Simulation summary

* rock salt NaF (Fm-3m, No. 225): GW (G0W0@PBE) calculated smallest direct gap 10.37 eV; vs measured: band gap = 11.5 eV
* CuBiF4 (R-3m): HSE03 calculated smallest direct gap 2.483 eV
* 2H-SiC, biaxial ε∥ = +2%, (11-20) plane: HSE06@PBE calculated smallest direct gap 5.026 eV; vs measured: unstrained SiC (3C, F-43m): smallest direct gap = 6.0 eV (298 K)
* SnSSe, sheet, +0.8% biaxial strain in its plane: GGA-PBE calculated smallest direct gap 1.338 eV
* ordered Sn0.2Si0.8C (P3m1, No. 156): GW (G0W0@PBE) calculated smallest direct gap 3.224 eV
* ordered Zr0.5Ti0.5O2 (P-4m2, No. 115): GW (G0W0@LDA) calculated smallest direct gap 3.922 eV; vs measured: Zr0.5Ti0.5O2 (alloy, Pbcn): band gap = 3.65 eV (diffuse reflectance at room temperature)
* Al2AsBi (P3m1, No. 156): PBE0 calculated smallest direct gap 0.851 eV
* MoSeTe (P-3m1, No. 164), biaxial ε∥ = +2.4%, (0001) plane: PBE0@PBE calculated smallest direct gap 2.204 eV